C12H8FeN2 (P21/m): theory against experiment

Volume: calculated: r²SCAN+rVV10 9.83 Å³/atom | experiment: 10.34 Å³/atom (120 K, diffraction)